Compound  Symmetry  Method  Volume [A^3/atom]  experimental value
W3MoS4Te3Se  Pm  r2SCAN+D3(BJ)  21.1  -
KCsO  F-43m  LDA  23.6  -
ordered PbSn0.5Si0.5O3  R-3  PBE+D3  12.1  -
ordered Pb2SnS2Te0.5Se0.5  C2  PBE  28.7  -
BiAl4Ni8Sb3  Cm  LDA  14.2  -
BaSrIn2O5  Cm  SevenNet-0 (machine-learned potential)  17.0  -
C54 TiGe2  -  PBE  16.2  volume 15.97 Å³/atom (diffraction)
ordered MoS0.75Se0.5Te0.75  Cm  PBE+D3(BJ)  20.5  -
ZnGeN2  R3m  PET-MAD-S 1.6 (machine-learned potential)  11.5  ZnGeN2 (Pna21): volume 11.40 Å³/atom (diffraction)
zinc-blende SiC  -  PBEsol  10.4  volume 10.35 Å³/atom (diffraction)
ZnCuS2  P3m1  PET-MAD-S 1.6 (machine-learned potential)  18.4  -
Si4Ge3C  P-43m  GFN1-xTB (tight binding)  19.5  -
Al2PtCoMo12  Fm-3  MACE-MPA-0 (machine-learned potential)  15.3  -
Ge3Sb2Se3Te3  Cm  r2SCAN  29.1  -
fcc Ag  -  SCC-DFTB (tight binding)  19.3  volume 16.87 Å³/atom (diffraction)
Ti2ZrN3  I4/mmm  PBEsol  10.3  -
Sn2PbSe3  P-3m1  PET-MAD-S 1.6 (machine-learned potential)  28.2  -
In3Sb  Pmm2  LDA  25.3  -
Sn2SiGe3  Cm  PBE  27.1  -
α-SnO  -  r2SCAN+D3(BJ)  17.2  volume 17.46 Å³/atom (diffraction)
ordered Mg0.25Cd0.75O  Amm2  SevenNet-l3i5 (machine-learned potential)  15.8  -
ordered Ga0.5In0.5As0.25Sb0.75  Cm  PBEsol  29.9  -
CoCu  R-3m  PET-OMat-S (machine-learned potential)  11.3  -
ordered BaZr0.5Ti0.5O3  P4/mmm  SevenNet-0 (machine-learned potential)  14.3  -
Pb3CdRh2  Fmm2  MACE-MPA-0 (machine-learned potential)  22.0  -
luzonite-type In3GaAs4  P-43m  PBE+D3  27.4  -
ordered AgAl0.75In0.25Te2  C2  r2SCAN  31.5  -
V3BiSb  R-3m  LDA  17.5  -
ordered In0.5Al0.25Ga0.25P0.5As0.5  Fmm2  MS2  24.1  -
ZnCdMgO3  Cm  LDA  12.9  -
GaBAs2  R3m  SevenNet-0 (machine-learned potential)  18.2  -
BiRb2AsO6  Fm-3m  PBEsol  13.6  -